First-principles data

MnH2 [I4/mmm, #139], at 10 GPa; DFT-PBEsol (remark: not the ground state); lattice constant a: 2.771 Å; lattice constant c: 3.922 Å; density: 6.281 g/cm³; mean distance to the nearest neighbour: 1.697 Å; shortest distance from H to its first shell of neighbours: 1.697 Å; longest distance from H to its first shell of neighbours: 1.697 Å
HfCdMg2 [P4/mmm, #123]; PET-MAD-S 1.6 (machine-learned potential); lowest optical phonon at the zone centre (negative if imaginary): 98.95 cm⁻¹
Ga2ScAlO6 [C2/m, #12]; hybrid DFT (HSE06); mean distance from the Ga site to its 5 nearest neighbours: 1.983 Å
Pb7S3Se3Te [R3m, #160], (0001)-plane biaxial strain: -2%; DFT (r2SCAN); calculated smallest direct gap: 0.650 eV
Hf4V2Ge5 [Ibam]; PET-OMat-S (machine-learned potential) (remark: without LO-TO splitting); highest zone-center phonon: 293 cm⁻¹
Nb2WGe2 [P4/mbm, #127]; DFT (r2SCAN); density: 10.58 g/cm³; mean distance to the nearest neighbour: 2.593 Å; lattice constant a: 6.714 Å; lattice constant c: 3.587 Å; mean distance from the Nb site to its 6 nearest neighbours: 2.675 Å
C3H5NSe2 [P-1, #2]; DD-RSH-CAM; calculated band gap: 4.99 eV
PoBiBr [P3m1, #156], +1% uniaxial deformation along [11-20]; r²SCAN+D3(BJ); volume: 36.0 Å³ per atom
HfTi2SiO8 [Immm, #71]; DFT-PBEsol; volume: 10.3 Å³ per atom
ordered Cs0.5Rb0.5H [P4/mmm, #123], (110)-plane biaxial strain: +1.2%; AM05; calculated band gap: 2.30 eV
BeCd6S7 [R3, #146]; DFT (r2SCAN); elastic Debye temperature: 250.4 K
C12H36Cl12O6S6Tc3 [P-1, #2], at 3 GPa; PBEsol+SOC; magnetic moment: 0.12 μB per atom
MoB [I41/amd]; HISS; volume: 10.0 Å³ per atom; vs lab value: volume 10.23 Å³/atom (diffraction)
La2LuSn2 [Immm, #71]; DFT (r2SCAN); formation energy: -0.78 eV per atom
CdZrN2 [I41/amd]; DFT (LDA); electron effective mass: 0.22 electron masses
Z phase (NbCrN), -0.5% uniaxial deformation along [110]; MACE-MPA-0 (machine-learned potential); energy relative to the unstrained cell: 0.376 meV/atom; uniaxial stress, positive in tension: -2.122 GPa
Mg2YSbO6 [R3, #146]; TASK; electron effective mass: 0.62 electron masses
Sn2Si6C7Ge [R3m]; PET-OMAD-S (machine-learned potential); volume: 12.7 Å³ per atom
WSe2 [P-6m2, #187], at 8 GPa; DFT (LDA); volume: 19.1 Å³ per atom; vs lab value: WSe2 (P63/mmc) at ambient pressure: volume 20.15 Å³/atom (diffraction)
Pt3Pd4 [R3, #146]; PET-OMat-S (machine-learned potential); elastic constant C44: 37.41 GPa; Poisson's ratio (Hill average): 0.402; longitudinal speed of sound in a polycrystal: 4.040 km/s; transverse speed of sound in a polycrystal: 1.636 km/s; elastic Debye temperature: 221.9 K
Zr3Pd5 [P4/mmm, #123]; DFT (r2SCAN); formation energy: -0.78 eV per atom
C14H16Cl2N2O6 [P-1, #2], at 8 GPa; r²SCAN+D3(BJ)-ATM; electron effective mass: 3.96 electron masses
ordered ScTe0.75Se0.25 [Cmmm, #65], Imma configuration, 42% heteroatomic pairs; WC (remark: doubtful: it includes the strain energy of another functional's geometry); formation energy: -1.32 eV per atom
stannite-type Cu2HgGeS4, (100)-plane biaxial strain: +1%; DFT-PBEsol; energy relative to the unstrained cell: 0.872 meV/atom; mean in-plane stress, positive in tension: 0.760 GPa